Simulation summary

Hf4VFe5 [P4/mmm, #123] was studied in DFT (r2SCAN), where its bare intraband plasma frequency ħω_p equals 3.64 eV, its minimum Drude plasma frequency over polarization directions equals 2.40 eV, its lowest bulk plasmon energy equals 18.90 eV, its opaque-surface solar absorptance α_sol equals 45 %, its T_vis of a 10 nm film equals 22 % and its hyperbolic bandwidth equals 0.00 eV.

BiCuZrS4 [Imma] was studied in r2SCAN+SOC, where its VB spin splitting equals 0.00 meV, its valence-band spin-splitting strength α_v equals 0.00 eV Å, its spin splitting of the conduction band equals 0.00 meV and its coefficient α of the linear-in-k spin splitting in the conduction band equals 0.00 eV Å.

LaAu3F12 [R-3c, #167] was studied in DFT (r2SCAN), where its volume equals 16.6 Å³ per atom. When it is measured, the volume is 16.44 Å³/atom (diffraction).

Within DFT (r2SCAN), Y2Au4Al [R-3m, #166] is found to have a 4d-projected electron count per Y site in the occupied bands of 2.1, an E_F-referenced center of mass of the occupied Y 4d partial DOS of -2.99 eV, a 5d-projected electron count per Au site in the occupied bands of 9.6, an E_F-referenced center of mass of the occupied Au 5d partial DOS of -5.17 eV, a 3p-projected electron count per Al site in the occupied bands of 2.6 and an E_F-referenced center of mass of the occupied Al 3p partial DOS of -3.28 eV.